Computed values

Mg3ZnIn [C2/m] | PBEsol | bulk modulus: 46 GPa
In7As3Sb4 [C2/m] | optB86b-vdW | density of states within about 0.4 eV of the Fermi level: 0.534 states/eV per atom
LiZrMn2Se6 [P-3m1], neutral Se vacancy (next to 3 Zr), 30-atom cell | r2SCAN+rVV10 | density of states within about 0.4 eV of the Fermi level: 0.448 states/eV per atom | spin polarisation near the Fermi level: 62.97 % | largest spin moment on one atom: 3.810 μB
hafnium germanide (Hf5Ge3) [P63/mcm, hexagonal] | r2SCAN+SOC | density of states within about 0.4 eV of the Fermi level: 0.476 states/eV per atom
strontium tungsten oxide (SrWO4) [C2/c, monoclinic], Hf substituting for Sr, site fraction 1/4 | r²SCAN | lattice constant a: 7.242 Å | lattice constant b: 11.28 Å | lattice constant c: 5.104 Å | mean distance from the doped site to its 8 nearest neighbours: 2.216 Å | change in volume per atom: -12.13 %
ScNiAl4 intermetallic [P21/m, monoclinic], (110) surface plane, thickness t = 3.8 Å | r2SCAN+rVV10 | surface energy: 1.84 J/m²
Y2RuIn3 intermetallic [P63/mmc, hexagonal], (10-10) surface plane, thickness t = 10.0 Å | r²SCAN | density of states within about 0.2 eV of the Fermi level: 0.700 states/eV per atom
orthorhombic AgCNS [Pnnm, orthorhombic] | r²SCAN (remark: doubtful) | lattice constant c: 4.148 Å [observed: a = 7.043, b = 11.219, c = 4.083 Å (diffraction, on the paper's own axes)]